When Hf₃TiTe₈ (R-3m, rhombohedral) is calculated with rVV10 (remark: without LO-TO splitting), the highest Γ-point phonon frequency is 200 cm⁻¹.
When W₂Co₃Pt₄ (C2/m, monoclinic) is calculated with vdW-DF2, the net magnetization is 0.26 Bohr magnetons per atom.
We ran PBEsol+DMFT on Sn on the Pd site (Sn_Pd) in L12 VPd₃ (1 in 24) (remark: not the ground state) and found that its maximum long-time d-shell magnetic moment in the paramagnetic phase is 2.096 μ_B and its maximum short-time (τ = 0) d-shell moment is 2.622 μ_B.
When Y₂FeAl₄Ga₂ (I4/mmm, tetragonal) is calculated with DFT-r2SCAN, the DOS within ~0.4 eV of E_F is 0.360 states/eV per atom, the near-E_F spin polarization is -32.89 % and the highest spin moment of any atom is 2.221 μ_B.
When NaAlF₄(110) surface (Cmcm, orthorhombic) (10.6 Å film) is calculated with DFT-HSE06, the electron affinity χ is 1.33 eV.
We ran DFT-r2SCAN on a neutral vacancy on the Cu sublattice (VCu) (site 2 of 3) in AgCu₂ (C2/m, monoclinic) (36-atom cell, Ag-rich) and found that its ΔE_f is 0.96 eV.
When Tl₂Cu₂ZrS₄ (C2/m, monoclinic) is calculated with DFT (LDA) (remark: doubtful: the gap is so narrow that the bands may be inverted), the reciprocal of the direction-averaged inverse hole effective mass is 0.679 m0.
When the (110) surface of PbSn2SSe2 (I4/mmm) (5.9 Å film) is calculated with DFT (LDA) (remark: doubtful: it includes the strain energy of another functional's geometry), the γ_surf is 0.30 J/m^2.
We ran DFT (LDA) on CaTiF₆(100) surface (C2/m, monoclinic) (12.3 Å film) and found that its electron affinity χ is 4.86 eV.
We ran DFT-PBEsol on Mg₈Au₃Sn₂(010) surface (Cmmm, orthorhombic) (6.8 Å film) and found that its DOS within ~0.2 eV of E_F is 0.444 states/eV per atom.
When B19 TiPd (Pmma, orthorhombic) is calculated with DFT-r2SCAN, the a-axis lattice constant is 4.566 Å, the b lattice parameter is 2.774 Å and the c lattice constant is 4.874 Å. In the lab, it shows a = 4.56 Å (powder, X-ray diffraction, on the paper's own axes).
We ran r2SCAN+SOC on Y5AgCu2 (I4/mcm) and found that its DOS within ~0.4 eV of E_F is 1.105 states/eV per atom.
When a (010) thin film of Sr₂PtI (about 9 Å thick (on the ordered crystal's own axes)) is calculated with DFT-PBEsol, the a-axis lattice constant is 6.248 Å, the b lattice parameter is 9.170 Å, the average nearest-neighbor distance is 3.012 Å and the distance between the outermost atomic planes is 6.971 Å.
When the (10-10) surface of ZrPo (P63/mmc) (16.3 Å film) is calculated with r2SCAN+SOC, the work function is 3.54 eV.
When CaAlGeO₄F (C2/c, monoclinic) is calculated with TASK, the reciprocal of the direction-averaged inverse hole effective mass is 2.164 m0.
When YScZnIn (F-43m, cubic) is calculated with PET-OMat-S (machine-learned potential), the K_0 is 64 GPa.
We ran PET-OMat-S (machine-learned potential) on Cd on the Ta site (CdTa) in TaAs (I4₁md, tetragonal) (1 in 18) and found that its substitution energy E_sub is 2.81 eV.
We ran DFT-r2SCAN on a neutral vacancy on the Al sublattice (VAl) (next to 4 Ag and 8 Al) in Ag₆Al₅ (Cm, monoclinic) (33-atom cell) and found that its DOS within ~0.4 eV of E_F is 0.292 states/eV per atom.
When Mg₃WN₃ (Cmcm, orthorhombic) is calculated with DFT-r2SCAN, the atomic volume is 11.5 Å3/atom.
When ZrSSe (P2/m, monoclinic) is calculated with DSH, the calculated largest E_g near the Fermi energy is 1.247 eV and the calculated energy gap between occupied and unoccupied states is 1.247 eV. Experiment gives ZrSSe (P-3m1) a band gap of 1.46 eV (single crystal, n-type, approximate).
When Ag₂AuVSe₄ (P-42m, tetragonal) is calculated with TPSSh (remark: doubtful: it includes the strain energy of another functional's geometry), the E_mix (ref. Au₃VSe₄ and Ag₃VSe₄, both P-43m) is -2.578 meV atom⁻¹.
When La₂NiAu₂(010) surface (C2/m, monoclinic) (6.0 Å film) is calculated with DFT-r2SCAN, the average nearest-neighbor distance is 2.670 Å, the vertical distance between the film's topmost and bottommost nuclei is 4.063 Å and the shortest interatomic distance d_min is 2.513 Å.
We ran EAM (force field) on NiCu₂Al₂(010) surface (Cm, monoclinic) (3.5 Å film) and found that its γ_surf is 1.47 J/m^2.
We ran DFT-PBEsol on a neutral vacancy on the O sublattice (VO) in YbBi₂O₄Br (P4/mmm, tetragonal) (32-atom cell, from the pure elements) (remark: doubtful: the result may have an error that comes from the set-up or the analysis) and found that its ΔE_f is -0.10 eV.
We ran DFT-HSE06 on Mg on the Ga site (MgGa) (next to 1 P and 3 Sb) in InGa₃P₃Sb (P3m1, trigonal) (1 in 12) (remark: doubtful) and found that its total spin magnetic moment of the cell is 0.000 μ_B and its highest spin moment of any atom is 0.000 μ_B.
We ran HISS on Y₂Pd₄InGe₃ (C222, orthorhombic) and found that its DOS within ~0.4 eV of E_F is 0.432 states/eV per atom.
When a neutral Zr antisite on the Sn site (ZrSn) in HfZrSn₂S₈ (C2/m, monoclinic) (24-atom cell, from the pure elements) is calculated with PET-OMAD-S (machine-learned potential), the ΔE_f is -3.56 eV.
We ran vdW-DF3-opt2 on the (010) surface of ScNb2B4 (Immm) (8.4 Å film) (remark: doubtful: it includes the strain energy of another functional's geometry) and found that its γ_surf is 3.99 J/m^2.
We ran PET-OMat-S (machine-learned potential) on SiGe₃ (I-42d, tetragonal) and found that its formation energy from the elements is 0.01 eV atom⁻¹.
When a neutral vacancy on the Co sublattice (VCo) (site 4 of 4) in MnCo₇ (P4/mmm, tetragonal) (32-atom cell) is calculated with PBEsol+DMFT, the maximum long-time d-shell magnetic moment in the paramagnetic phase is 2.172 μ_B and the maximum short-time (τ = 0) d-shell moment is 2.844 μ_B.
When TiNiC (P-62m, hexagonal) is calculated with DFT-r2SCAN (remark: doubtful: the average over energy may be far from the value at the Fermi level itself, and can even change the other way), the DOS within ~0.4 eV of E_F is 0.473 states/eV per atom.
We ran DFT-HSE06 on a neutral vacancy on the Nb sublattice (VNb) in Nb₄Pd₅ (I4/mmm, tetragonal) (27-atom cell) and found that its DOS within ~0.4 eV of E_F is 0.602 states/eV per atom.